Calculations on ordered Mg₀.₇₅Zn₀.₂₅O in P4/mmm (-2.4% biaxial strain in the (001) plane) with hybrid DFT (HSE06) yield a computed minimum vertical band gap of 5.476 eV.

Experimentally, unstrained GaN (wurtzite, P63mc) has a band gap of 3.5 eV (300 K). Calculations on wurtzite GaN in P63mc (-0.75% biaxial strain in the (0001) plane) with AM05 yield a computed minimum vertical band gap of 2.042 eV.

With GW (G0W0@PBE), we obtain for ordered Sc₀.₅Al₀.₅N in P3m1 (+1.2% biaxial strain in the (0001) plane) a computed minimum vertical band gap of 4.207 eV.

Experiment gives unstrained CdS (sphalerite, F-43m) a band gap of 2.42 eV (298 K). Calculations on cubic CdS in F4̄3m (+2.4% uniaxial strain along [111]) with GW (G0W0@PBE) yield a computed minimum vertical band gap of 1.845 eV.

Experiment gives CsCl (CsCl type, Pm-3m) a band gap of 8.3 eV (mostly low-temperature values). Calculations on CsCl in P63/mmc with GW (G0W0@PBE) yield a computed minimum vertical band gap of 7.247 eV.

Calculations on B₂NP in P3m1 (+1.5% biaxial strain in the (0001) plane, other dimensions held) with DFT (r2SCAN) yield a computed minimum vertical band gap of 0.869 eV.

Experiment gives S2Sn (P-3m1) at ambient pressure a smallest direct gap of 2.88 eV (optical measurement). Calculations on 1T-S₂Sn (at 0.5 GPa) with PBE+D3 yield a computed minimum vertical band gap of 1.233 eV.

Calculations on antifluorite Rb₂S in Fm3̄m (+0.8% biaxial strain in the (001) plane) with PBE0@PBE yield a computed minimum vertical band gap of 4.144 eV.

With HSE06@PBE, we obtain for ZrCO4 in I41/amd a computed minimum vertical band gap of 6.784 eV.

With PBE+D4, we obtain for HgSSe₂Zn₂ in I4̄m2 a computed minimum vertical band gap of 0.389 eV.

Calculations on AlGeLiO₄ in I4̄ with WC yield a computed minimum vertical band gap of 4.118 eV.

Calculations on ordered InP₀.₇₅Sb₀.₂₅ in P4̄3m with PBE0 yield a computed minimum vertical band gap of 1.223 eV.